Calculated properties

Calculations on ZrTiSn2Se2 (P4mm) (at 4 GPa) with N12 yield a cell volume per atom of 19.6 A^3/atom.
Calculations on Co2AlCu (P4mm) with LDA yield a cell volume per atom of 11.0 A^3/atom.
Calculations on ordered RbCu3Sn0.5Ge0.5 (R3m) with r²SCAN yield a cell volume per atom of 21.8 A^3/atom.
With PBEsol, we obtain for Ti5Ni6Cu (Immm) a cell volume per atom of 12.8 A^3/atom.
Calculations on Sc3Rh2Pt (P4/mmm) (-3% equibiaxial strain in (001)) with PET-OMAD-S (machine-learned potential) yield a cell volume per atom of 16.2 A^3/atom.
With PET-OMAD-S (machine-learned potential), we obtain for HfSb (P63/mmc) a cell volume per atom of 23.6 A^3/atom.
Calculations on Mn4CuPdNi2 (Cmmm) (at 10 GPa) with PET-OMat-S (machine-learned potential) yield a cell volume per atom of 11.2 A^3/atom.
Calculations on ordered CuGa0.5Al0.5Se2 (Aem2) with PET-OMat-S (machine-learned potential) yield a cell volume per atom of 22.5 A^3/atom.
With HSE12s+SOC, we obtain for ScTaPt4Ga2 (P-6m2) (at 6 GPa) a cell volume per atom of 16.0 A^3/atom.
With r²SCAN, we obtain for CrMn2Ir3 (Amm2) (remark: doubtful: a missing or small moment may come from starting with too little spin, or none) a cell volume per atom of 12.6 A^3/atom.
Calculations on Hf3Ga2 (P4/mbm) (+2% equibiaxial strain in (001)) with PET-OMAD-S (machine-learned potential) yield a cell volume per atom of 19.0 A^3/atom.
With SevenNet-l3i5 (machine-learned potential), we obtain for Mg7MnO8 (P4/mmm) a cell volume per atom of 9.9 A^3/atom.
Calculations on Au3Ge (I4/mcm) (at 9 GPa) with PET-OMat-S (machine-learned potential) (remark: doubtful: it relaxed to a cell whose proportions differ from the given one's by over 8%) yield a cell volume per atom of 17.0 A^3/atom.
Measurements on C34H42N6NiS4 (P-1) find a volume of 10.96 Å³/atom (296 K, diffraction). Calculations on C34H42N6NiS4 (P-1) with BEEF-vdW (remark: doubtful: the cell isn't fully relaxed) yield a cell volume per atom of 11.2 A^3/atom.
Calculations on ordered Mg0.2Cd0.4Hg0.4Te (I-4m2) (uniaxially strained by +1% along [001]) with r²SCAN yield a cell volume per atom of 35.1 A^3/atom.
Calculations on VTeS (P2/m) (moments aligned ferromagnetically) with r2SCAN+D3(BJ) yield a cell volume per atom of 21.4 A^3/atom.